DFT results

compound  symmetry  case  experiment  method  remark  result
ditungsten nitride  Pnnm  -  W2N (Fm-3m): formation enthalpy = -17 kcal/mol (298 K)  OFR2  doubtful: it includes the strain energy of another functional's geometry  formation enthalpy -0.15 eV per atom
SnGeS₂Se₂  C2  -  -  DFT (LDA)  -  computed E_g 0.00 eV
Mg₃Pt₂Au intermetallic  P4/mmm  biaxially strained by +0.75% in the (110) plane  -  hybrid DFT (HSE06)  -  computed E_g 0.00 eV
sodium yttrium oxide  P6₃/mmc  -2% strain applied along the [11-20] axis  unstrained NaYO2 (C2/c): volume = 13.62 Å³/atom (diffraction)  PET-OMat-S (machine-learned potential)  -  V/N 14.2 A^3/atom
YC₃O₆H₃  R3m  -  -  MACE-MPA-0 (machine-learned potential)  -  V/N 9.9 A^3/atom
ScSnTe (scandium tin telluride)  P4/nmm  +1% (001) biaxial strain, out-of-plane dimension fixed  -  SevenNet-0 (machine-learned potential)  -  strain energy 2.071 meV per atom; mean in-plane stress (negative in compression) 1.271 GPa
YTaAs (yttrium tantalum arsenide)  I4/mmm  +2.25% (001) biaxial strain, out-of-plane dimension fixed  -  PET-OMAD-S (machine-learned potential)  without LO-TO splitting  highest Γ-point phonon frequency 198 cm-1
In₂CdSiO₆  R3  -  -  hybrid DFT (HSE06)  -  computed smallest direct gap 3.260 eV
Ga₄PAsSb₂  Pmm2  -1.5% strain applied along the [010] axis  -  vdW-DF3-opt2  -  lowest zone-centre optic mode frequency (negative when imaginary) 52.71 cm-1
Sr2PdAg  R3m  -  -  DFT (PBEsol)  -  bulk modulus B 24 GPa
zinc zirconate  Pnma  -  -  DFT (PBEsol)  -  hole conductivity effective mass (directional harmonic mean) 0.975 m_0; arithmetic mean of the Voigt and Reuss shear moduli 79.50 GPa; VRH-averaged elastic modulus E 208.5 GPa; Voigt-Reuss-Hill Poisson ratio ν_VRH 0.311; longitudinal wave velocity of the polycrystalline aggregate 6.959 km s⁻¹
BaZrO3  I4/mcm  -  BaZrO3 (cubic perovskite, Pm-3m): density = 6.23 g/cm³ (theoretical density)  hybrid DFT (HSE06)  -  unit cell dimension a 5.927 Å; unit-cell parameter c 8.386 Å; D_calc 6.235 g cm⁻³; mean nearest-neighbour (NN) spacing 2.261 Å; average bond length from Zr to its 6 closest atoms 2.097 Å